DFT results

Within r2SCAN, Hg2Zn4S3Se3 (space group No. 156) (-2% uniaxial strain along [0001]) is found to have a cell volume per atom of 23.0 Å³/atom.
Within HSE06, Sr2CdO2ClBr (space group I4mm) (remark: doubtful: it includes the strain energy of another functional's geometry) is found to have an enthalpy of formation of -2.14 eV atom⁻¹.
Within r2SCAN, Sc2SbTe (space group No. 123) is found to have a θD^el of 307.2 K.
ordered IrSn0.5Ge0.5Se4 (space group No. 2) was studied in LAK (remark: doubtful: it includes the strain energy of another functional's geometry), where its mixing enthalpy with respect to C2/m IrSnSe4 and C2/m IrGeSe4 equals 5.543 meV atom⁻¹.
Within rMS-RPBEl, hcp Co (space group No. 194) (+3% shear strain between [1-100] and [0001]) is found to have a calculated band gap of 0.00 eV. In experiments on unstrained Co (P63/mmc), the band gap is 0 eV (a metal, no gap).
Within PBEsol, RbLi2InBr4Cl2 (space group P-1) is found to have a calculated band gap of 3.16 eV.
Y10ZnIn (space group No. 139) was studied in SevenNet-0 (machine-learned potential), where its enthalpy of formation equals -0.15 eV atom⁻¹.
CGe3Si (space group No. 44) was studied in r2SCAN+rVV10, where its enthalpy of formation equals 0.43 eV atom⁻¹.
InGa2Sb3 (space group No. 119) was studied in PET-MAD-S 1.6+D3(BJ) (machine-learned potential), where its cell volume per atom equals 30.4 Å³/atom.
BaPb2F6 (space group No. 71) was studied in r2SCAN, where its lowest zone-center optical phonon frequency (negative if imaginary) equals 42.23 cm^-1, its ⟨ε∞⟩ equals 2.847 and its orientationally averaged refractive index in the long-wavelength limit equals 1.687.
Within PET-MAD-S 1.6 (machine-learned potential), Y3ScC2 (space group No. 166) is found to have an enthalpy of formation of -0.48 eV atom⁻¹.
Within PBEsol, Lu2S2Te (space group Immm) is found to have an εs of 15.8.
In5Ga2Sb7 (space group No. 119) was studied in PET-OMat-S (machine-learned potential), where its enthalpy of formation equals -0.11 eV atom⁻¹.
Within r2SCAN, SrBaO4 (space group C2/m) is found to have a CBM effective mass of 0.59 mₑ.
Within HSE06, Hg2Cd4TeSSe4 (space group No. 8) is found to have an enthalpy of formation of -0.58 eV atom⁻¹.
Within PBEsol, Ca2LaSc (space group No. 99) (on the lattice of Ca2LaY) is found to have a DOS within ~0.2 eV of EF of 1.425 states/eV per atom, a Fermi velocity averaged over the Fermi surface of 1.376 10⁵ m/s, a direction-averaged ωp of 1.723 eV, an unscreened plasma energy in the basal plane of 1.752 eV, a Drude plasma frequency for light polarized along c of 1.662 eV and a bulk resistivity × MFP, directional mean of 38.66 10⁻¹⁶ Ω m².
Within SevenNet-l3i5 (machine-learned potential), orthorhombic PtSi (space group No. 62) is found to have a cell volume per atom of 15.4 Å³/atom. Experimentally, it has a volume of 14.95 Å³/atom (diffraction).
Within MACE-MPA-0 (machine-learned potential), Mo3Ni (space group No. 223) (remark: without LO-TO splitting) is found to have a highest optical phonon frequency at Γ of 207 cm^-1.
BeZn2S3 (space group P3m1) was studied in PBEsol, where its θD^el equals 419.9 K.
Within r2SCAN, TiRhSn (space group No. 194) (on the lattice of TiRhGe) is found to have a bulk resistivity × MFP, c direction of 4.380 10⁻¹⁶ Ω m².
Within HISS, Co2PtNiSi2 (space group No. 115) is found to have a cell volume per atom of 12.4 Å³/atom.
B6AlP5As2 (space group No. 160) was studied in PET-OMat-S (machine-learned potential), where its second-order elastic constant C44 equals 71.70 GPa, its Poisson's ratio (Voigt–Reuss–Hill average) equals 0.217, its Vickers hardness (empirical model) equals 13.29 GPa, its speed of sound (longitudinal, polycrystalline) equals 8.303 km/s, its transverse wave speed cT in a polycrystalline solid equals 4.994 km/s and its θD^el equals 693.5 K.
Mg2BiN (space group R-3m) was studied in RPA@r2SCAN, where its enthalpy of formation equals -0.64 eV atom⁻¹.
Within PBEsol, K3LuV2O8 (space group No. 164) (remark: without LO-TO splitting) is found to have a highest optical phonon frequency at Γ of 954 cm^-1.